orthorhombic bismuth selenide, +1.5% uniaxial strain along [010]; DFT-r2SCAN; unit-cell edge length a: 12.27 Å; unit-cell edge length b: 4.198 Å; lattice parameter c: 11.58 Å; ρ_calc: 7.295 g cm⁻³; mean nearest-neighbour (NN) spacing: 2.772 Å; shortest Se–X distance (X in the first shell): 2.712 Å; vs measured: Bi2Se3 (Pnma): a = 11.83, b = 4.09, c = 11.62 Å (diffraction, on the paper's own axes); unstrained Bi2Se3 (R-3m): density 7.51 g/cm³ (298 K)
monoclinic Ge3 In4 Pb1 Te4 (No. 6), +0.75% biaxial strain in the (001) plane; r²SCAN+D3(BJ); unit-cell edge length a: 7.497 Å; unit-cell edge length b: 4.323 Å; lattice parameter c: 12.51 Å; ρ_calc: 5.828 g cm⁻³; mean nearest-neighbour (NN) spacing: 2.692 Å; shortest Ge–X distance (X in the first shell): 2.483 Å
hexagonal magnesium indium sulfide (No. 186), +0.5% uniaxial strain along [1-100]; r²SCAN+D3(BJ); unit-cell edge length a: 3.983 Å; lattice parameter c: 23.85 Å; ρ_calc: 3.886 g cm⁻³; mean nearest-neighbour (NN) spacing: 2.475 Å; shortest Mg–X distance (X in the first shell): 2.367 Å; largest Mg–ligand distance in the first coordination shell: 2.603 Å; vs measured: unstrained MgIn2S4 (spinel, Fd-3m): density 4.132 g/cm³ (X-ray density)
Zr3Co2Cu3 (P-62m), -2.25% uniaxial strain along [0001]; DFT-r2SCAN; unit-cell edge length a: 6.720 Å; lattice parameter c: 3.175 Å; ρ_calc: 7.785 g cm⁻³; mean nearest-neighbour (NN) spacing: 2.580 Å; shortest Co–X distance (X in the first shell): 2.574 Å; largest Co–ligand distance in the first coordination shell: 2.691 Å
InB7P6As2 (P3m1), -1.6% biaxial strain in the (0001) plane; r²SCAN+D3(BJ); unit-cell edge length a: 3.125 Å; lattice parameter c: 24.87 Å; ρ_calc: 4.153 g cm⁻³; mean nearest-neighbour (NN) spacing: 1.993 Å; shortest P–X distance (X in the first shell): 1.924 Å; largest P–ligand distance in the first coordination shell: 1.971 Å
orthorhombic Al2 S1 Te2 (No. 44); DFT-HSE06; unit-cell edge length a: 4.142 Å; unit-cell edge length b: 12.03 Å; lattice parameter c: 5.957 Å; ρ_calc: 3.818 g cm⁻³; mean nearest-neighbour (NN) spacing: 2.375 Å
NaCl-type lutetium bismuthide; DFT-PBEsol; unit-cell edge length a: 6.132 Å; ρ_calc: 11.06 g cm⁻³; mean nearest-neighbour (NN) spacing: 3.066 Å; shortest Lu–X distance (X in the first shell): 3.066 Å; largest Lu–ligand distance in the first coordination shell: 3.066 Å; vs measured: a = 6.16 Å
monoclinic C₁₆H₁₀ZnN₄S₄ (No. 5), -1% biaxial strain in the (010) plane; r²SCAN+D3(BJ); unit-cell edge length a: 22.32 Å; unit-cell edge length b: 5.038 Å; lattice parameter c: 7.851 Å; ρ_calc: 1.805 g cm⁻³; mean nearest-neighbour (NN) spacing: 1.254 Å; shortest H–X distance (X in the first shell): 1.081 Å
cubic carbon dioxide (No. 205), at 4 GPa; HSE06+D3; unit-cell edge length a: 5.229 Å; ρ_calc: 2.045 g cm⁻³; mean nearest-neighbour (NN) spacing: 1.159 Å; shortest C–X distance (X in the first shell): 1.159 Å; largest C–ligand distance in the first coordination shell: 1.159 Å; change in cell volume: -21.30 %; vs measured: CO2 (cP12, Pa-3) at ambient pressure: a = 5.57 Å; CO2 (cubic, Pa-3) at ambient pressure: density 1.56 g/cm³ (194 K)
trigonal B1 Ga3 N2 P2 (No. 156); DFT-r2SCAN; unit-cell edge length a: 3.402 Å; lattice parameter c: 11.32 Å; ρ_calc: 4.535 g cm⁻³; mean nearest-neighbour (NN) spacing: 1.985 Å; shortest B–X distance (X in the first shell): 1.926 Å; largest B–ligand distance in the first coordination shell: 2.024 Å
tetragonal Ca1 Fe1 Ni1 Si2 (No. 119), -1% biaxial strain in the (001) plane; DFT-r2SCAN; unit-cell edge length a: 3.846 Å; lattice parameter c: 9.999 Å; ρ_calc: 4.734 g cm⁻³; mean nearest-neighbour (NN) spacing: 2.412 Å; shortest Si–X distance (X in the first shell): 2.260 Å; largest Si–ligand distance in the first coordination shell: 2.624 Å
Hf3ZrC2 (Pm); DFT-r2SCAN; unit-cell edge length a: 5.616 Å; unit-cell edge length b: 3.290 Å; lattice parameter c: 5.713 Å; ρ_calc: 10.90 g cm⁻³; mean nearest-neighbour (NN) spacing: 2.264 Å; angle between the a and c axes of the conventional cell: 110.1 degrees
rhombohedral Bi2 O6 Ru1 Ti1 (No. 166), at 4.5 GPa; DFT-r2SCAN; unit-cell edge length a: 5.412 Å; lattice parameter c: 14.65 Å; ρ_calc: 8.885 g cm⁻³; mean nearest-neighbour (NN) spacing: 2.038 Å; shortest Ru–X distance (X in the first shell): 2.041 Å; largest Ru–ligand distance in the first coordination shell: 2.041 Å
Ba2Pd2SeS3 (Pm); DFT-r2SCAN; unit-cell edge length a: 6.371 Å; unit-cell edge length b: 5.693 Å; lattice parameter c: 6.455 Å; ρ_calc: 5.180 g cm⁻³; mean nearest-neighbour (NN) spacing: 2.583 Å
orthorhombic ordered Ta₀.₅Nb₀.₅N (No. 44), -1% biaxial strain in the (001) plane; DFT-PBEsol; unit-cell edge length a: 2.859 Å; unit-cell edge length b: 2.860 Å; lattice parameter c: 10.27 Å; ρ_calc: 11.94 g cm⁻³; mean nearest-neighbour (NN) spacing: 2.191 Å; shortest N–X distance (X in the first shell): 2.186 Å
tetragonal Gd2 Mo1 O6 (No. 121), at 4 GPa; DFT-PBEsol; unit-cell edge length a: 4.053 Å; lattice parameter c: 15.44 Å; ρ_calc: 6.633 g cm⁻³; mean nearest-neighbour (NN) spacing: 1.990 Å; shortest Mo–X distance (X in the first shell): 1.762 Å; largest Mo–ligand distance in the first coordination shell: 1.762 Å
monoclinic Mo1 Se8 Ti2 Zr1 (No. 12), +3% biaxial strain in the (100) plane; r²SCAN+rVV10; unit-cell edge length a: 11.97 Å; unit-cell edge length b: 7.376 Å; lattice parameter c: 6.386 Å; ρ_calc: 5.387 g cm⁻³; mean nearest-neighbour (NN) spacing: 2.588 Å; shortest Se–X distance (X in the first shell): 2.560 Å
tetragonal Fe1 Sn4 (No. 124); DFT-PBEsol; unit-cell edge length a: 6.113 Å; lattice parameter c: 5.882 Å; ρ_calc: 8.019 g cm⁻³; mean nearest-neighbour (NN) spacing: 2.669 Å; shortest Sn–X distance (X in the first shell): 2.669 Å; largest Sn–ligand distance in the first coordination shell: 2.669 Å
tetragonal O3 Sr1 Ta1 (No. 140), +1.5% uniaxial strain along [110]; DFT-r2SCAN; unit-cell edge length a: 5.737 Å; lattice parameter c: 8.058 Å; ρ_calc: 7.928 g cm⁻³; mean nearest-neighbour (NN) spacing: 2.175 Å; shortest O–X distance (X in the first shell): 2.014 Å; largest O–ligand distance in the first coordination shell: 2.047 Å
orthorhombic Ag1 Au1 Ba4 O6 (No. 63), at 10 GPa; DFT-r2SCAN; unit-cell edge length a: 13.08 Å; unit-cell edge length b: 5.569 Å; lattice parameter c: 10.89 Å; ρ_calc: 7.960 g cm⁻³; mean nearest-neighbour (NN) spacing: 2.209 Å; shortest O–X distance (X in the first shell): 1.989 Å; vs measured: Ag1 Au1 Ba4 O6 (Cmcm): a = 13.275, b = 5.782, c = 11.396 Å (diffraction, on the paper's own axes)
C4Cl3CoO4Ge (R3); HSE06+D3; unit-cell edge length a: 10.06 Å; lattice parameter c: 9.075 Å; ρ_calc: 2.193 g cm⁻³; mean nearest-neighbour (NN) spacing: 1.501 Å
hexagonal Co12 Cu3 Pd1 (No. 187); DFT-PBEsol; unit-cell edge length a: 4.960 Å; lattice parameter c: 8.124 Å; ρ_calc: 9.635 g cm⁻³; mean nearest-neighbour (NN) spacing: 2.426 Å
orthorhombic Ag2 Ca3 N2 Rh2 Sr1 (No. 69); DFT-r2SCAN; unit-cell edge length a: 7.584 Å; unit-cell edge length b: 10.14 Å; lattice parameter c: 10.36 Å; ρ_calc: 5.481 g cm⁻³; mean nearest-neighbour (NN) spacing: 2.417 Å
triclinic tetrathiafulvalene (C₆H₄S₄), at 4.5 GPa; HSE06+D3; unit-cell edge length a: 7.191 Å; unit-cell edge length b: 8.043 Å; lattice parameter c: 11.97 Å; ρ_calc: 2.056 g cm⁻³; mean nearest-neighbour (NN) spacing: 1.299 Å; shortest S–X distance (X in the first shell): 1.717 Å; vs measured: C6H4S4 (P-1): a = 8.31, b = 12.78, c = 7.958 Å (100 K, X-ray diffraction, on the paper's own axes)
MnFeCo2Ni (Fmm2), +2.4% biaxial strain in the (001) plane; DFT-PBEsol; unit-cell edge length a: 2.860 Å; unit-cell edge length b: 3.979 Å; lattice parameter c: 19.23 Å; ρ_calc: 8.723 g cm⁻³; mean nearest-neighbour (NN) spacing: 2.391 Å; shortest Co–X distance (X in the first shell): 2.386 Å
monoclinic Ca1 Nb1 O6 Sr2 (No. 12); DFT-r2SCAN; unit-cell edge length a: 10.12 Å; unit-cell edge length b: 5.868 Å; lattice parameter c: 5.918 Å; ρ_calc: 4.645 g cm⁻³; mean nearest-neighbour (NN) spacing: 2.117 Å; angle between the a and c axes of the conventional cell: 124.7 degrees
tetragonal Ba5 In8 La2 Sr1 (No. 139); DFT-r2SCAN; unit-cell edge length a: 5.885 Å; lattice parameter c: 33.29 Å; ρ_calc: 5.675 g cm⁻³; mean nearest-neighbour (NN) spacing: 3.539 Å; shortest Ba–X distance (X in the first shell): 3.564 Å; largest Ba–ligand distance in the first coordination shell: 4.323 Å
orthorhombic Co5 Ti3 (No. 65), +0.5% uniaxial strain along [001]; DFT-PBEsol; unit-cell edge length a: 6.398 Å; unit-cell edge length b: 7.619 Å; lattice parameter c: 3.880 Å; ρ_calc: 7.696 g cm⁻³; mean nearest-neighbour (NN) spacing: 2.432 Å; shortest Co–X distance (X in the first shell): 2.387 Å
cubic Cu1 F4 Sc1 (No. 215), at 4 GPa; DFT-r2SCAN; unit-cell edge length a: 4.471 Å; ρ_calc: 3.428 g cm⁻³; mean nearest-neighbour (NN) spacing: 1.912 Å
SrHg2Ga2 (P4/nmm); DFT-r2SCAN; unit-cell edge length a: 4.562 Å; lattice parameter c: 11.44 Å; ρ_calc: 8.765 g cm⁻³; mean nearest-neighbour (NN) spacing: 2.850 Å; shortest Ga–X distance (X in the first shell): 2.633 Å; largest Ga–ligand distance in the first coordination shell: 2.762 Å
CdSe (R3m); DFT-r2SCAN; unit-cell edge length a: 4.342 Å; lattice parameter c: 31.88 Å; ρ_calc: 5.494 g cm⁻³; mean nearest-neighbour (NN) spacing: 2.658 Å; vs measured: CdSe (P63mc): density 5.66 g/cm³
ScAgHfS4 (Imma), -1% uniaxial strain along [010]; DFT-HSE06; unit-cell edge length a: 7.530 Å; unit-cell edge length b: 7.530 Å; lattice parameter c: 10.79 Å; ρ_calc: 4.988 g cm⁻³; mean nearest-neighbour (NN) spacing: 2.521 Å; shortest Hf–X distance (X in the first shell): 2.527 Å